Computed values

## ordered Ti₀.₂₅Zr₀.₇₅S₂ in R3̄m, No. 166
PET-OMat-S (machine-learned potential) results
volume per atom: 23 Å3/atom

## La₃Sn (111) surface in Pm3̄m, No. 221, 5.8 Å slab
DFT (PBE) results
vacuum work function: 3.0 eV

## NbSSe in R3m, No. 160, 2D sheet, 4 layers thick
PBE+D2 results
remark: doubtful
vacuum work function: 5.8 eV

## ordered Hf₀.₅Zr₀.₅Br₄ in P2, No. 3, neutral Br self-interstitial, 30-atom simulation cell
r2SCAN meta-GGA results
net magnetic moment of the simulation cell (spin only): 1 Bohr magnetons
highest spin magnetic moment among all atomic sites: 0.350 Bohr magnetons

## NiCu, (100) thin film, approx. thickness: 8 Å, orientation: {111} (parent cubic basis), substitution: Fe for outermost Cu
DFT (PBEsol) results
computed electronic band gap: 0.0 eV

## ordered In₀.₄Ga₀.₄Al₀.₂P in R3m, No. 160, substitutional Si impurity at the P site (next to 1 Ga and 3 In), with 5% silicon
DFT (PBE) results
lattice parameter a: 4.013 angstrom
c-axis lattice parameter: 49.66 angstrom
mean dopant–neighbour distance over the 4 closest atoms: 2.505 angstrom
lattice volume change on a per-atom basis: 0.271 %

## ordered CdSe₀.₅Te₀.₅ in P3m1, No. 156, substitutional Bi impurity at the Te site, 1 of 9 replaced
r2SCAN+D3(BJ) results
highest spin magnetic moment among all atomic sites: 0.358 Bohr magnetons

## V₂CN in P4/mmm, No. 123, substitutional Ta impurity at the vanadium site (next to 4 C and 2 N), 1 of 16 replaced
r2SCAN meta-GGA results
energy of substitution: 0.1 eV

## ZrTaC₂ (110) surface in P4/mmm, No. 123, 6.9 Å slab
r2SCAN meta-GGA results
remark: doubtful: it includes the strain energy of another functional's geometry
surface energy σ: 1.5 J m⁻²

## hexagonal diamond Sn in P63/mmc
vdW-DF-C09 results
remark: doubtful
N(E) within ~0.2 eV of E_F: 0.042 states/eV per atom

## cubic Na₂S
MACE-MPA-0 (machine-learned potential) results
ΔE_f: -1.1 eV/atom
measured: formation enthalpy -365 kJ/mol, or -1.26 eV/atom (298 K, thermochemical tables)

## ordered Ge₀.₅Si₂.₅N₄ in Pm, No. 6, neutral N-site vacancy (site 3 of 8), 28-atom simulation cell
DFT (PBE) results
remark: doubtful
net magnetic moment of the simulation cell (spin only): 0.498 Bohr magnetons
highest spin magnetic moment among all atomic sites: 0.071 Bohr magnetons

## cubic Laves phase ZrNi₂
DFT (PBE) results
lattice parameter a: 6.970 angstrom
measured: a = 6.925 Å (diffraction)

## ordered PbSe₀.₅Te₀.₅ (112̄0) surface in R3̄m, No. 166, 8.8 Å slab
DFT-LDA results
surface energy σ: 0.4 J m⁻²

## CdO in Cmc21, In substituting for Cd, under +1% of biaxial strain in the (11-20) plane, 25% In
DFT (PBEsol) results
lattice parameter b: 6.364 angstrom
c-axis lattice parameter: 5.742 angstrom
mean dopant–neighbour distance over the 4 closest atoms: 2.154 angstrom
lattice volume change on a per-atom basis: 0.568 %

## Zn6S2Se3Te in P3m1, neutral S vacancy (site 1 of 2), 36-atom cell, from the pure elements
PET-OMAD-S (machine-learned potential) results
ΔE_f: 3.7 eV

## LaZn3O4 in P-43m
DFT (PBEsol) results
volume per atom: 14 Å3/atom

## TiGe2O6 in C2
DFT (PBEsol) results
remark: doubtful
hole effective mass (harmonic mean over directions): 3.846 m0

## SnGe₂WO₈ in Cmm2, No. 35, substitutional Ga impurity at the Ge site (site 2 of 2), 1 of 4 replaced
DFT (PBEsol) results
lattice parameter a: 6.485 angstrom
lattice parameter b: 6.478 angstrom
c-axis lattice parameter: 6.201 angstrom
mean dopant–neighbour distance over the 6 closest atoms: 1.996 angstrom
lattice volume change on a per-atom basis: 0.292 %

## Sc3TaO7 in C2221
MACE-MPA-0 (machine-learned potential) results
ΔE_f: -3.4 eV/atom

## Ti₃CN₂ in P3̄m1, No. 164, substitutional O impurity at the N site, 1 of 8 replaced
DFT (PBE) results
energy of substitution: -1.7 eV

## ordered BiSbSe₁.₅Te₁.₅ in Cm, No. 8
PET-OMat-S (machine-learned potential) results
compression modulus: 14 GPa

## HfZr2TaS8 in P3m1
r2SCAN meta-GGA results
N(E) within ~0.4 eV of E_F: 0.204 states/eV per atom

## ordered W₀.₅Mo₀.₅Se₂ in P6̄m2, No. 187, substitutional Fe impurity at the Mo site, 1 of 4 replaced
PBE+D3(BJ) results
lattice parameter a: 3.280 angstrom
c-axis lattice parameter: 12.70 angstrom
mean dopant–neighbour distance over the 6 closest atoms: 2.457 angstrom
lattice volume change on a per-atom basis: -0.243 %

## MgCd2ZnTeS3 in P1
DFT (PBEsol) results
m_e*: 0.15 m0

## WMo₂ (010) surface in Cmmm, No. 65, 6.6 Å slab
DFT (PBEsol) results
vacuum work function: 5.1 eV

## Ni₃Pd (100) surface in Pmmn, No. 59, 6.3 Å slab
DFT (PBE) results
N(E) within ~0.2 eV of E_F: 2.072 states/eV per atom
spin polarization around the Fermi energy: -84.59 %
highest spin magnetic moment among all atomic sites: 0.799 Bohr magnetons

## Co₂Cu in I4/mmm, No. 139
DFT (PBE) results
net magnetization: 1.1 μB per atom

## NbMoCN in P6₃mc, No. 186, substitutional P impurity at the C site, 1 of 8 replaced
DFT (PBE) results
energy of substitution: 0.7 eV

## ordered W₀.₅Mo₀.₅O₃ in Pm, No. 6
rVV10 results
computed largest gap near E_F: 1.464 eV
computed energy gap between occupied and unoccupied states: 1.464 eV

## RuNiGeSi (001) surface in P2₁/m, No. 11, 19.4 Å slab
optB86b-vdW results
computed electronic band gap: 0.0 eV

## HfTiN2 in P4/mmm, (110) surface, 6.6 Å film
DFT (PBE) results
surface energy σ: 1.3 J m⁻²